Benchmark for C20H16Cl2O4S2 (P-1)

### Volume
| source | value | notes |
|---|---|---|
| experiment | 10.71 Å³/atom | 150 K, diffraction |
| r2SCAN+rVV10 | 10.24 Å³/atom | calculated |